Computed values

Formula & Symmetry & Method & Calculated band-gap energy [eV] & experimental value \\
\hline
Y8HfN8F2 & R-3m & r2SCAN+rVV10 & 0.00 & - \\
rock-salt rubidium fluoride & - & DD-RSH-CAM with spin-orbit coupling & 11.77 & band gap = 10.3 eV \\
Rb$_3$Ba$_5$TiNb$_2$VO$_{15}$(O$_2$) & #1 & HSE06 & 4.82 & - \\
Ru$_2$Rh$_3$ & #166 & r2SCAN & 0.00 & - \\
PaCoC & #131 & r2SCAN & 0.00 & - \\
Hf$_9$Zr$_{12}$N$_{22}$ & #166 & r2SCAN & 0.00 & - \\
Ba$_8$O$_7$(O$_2$) & #139 & HSE06 & 3.54 & - \\
Y23AgAl8O48 & Pm & HSE06 & 2.62 & - \\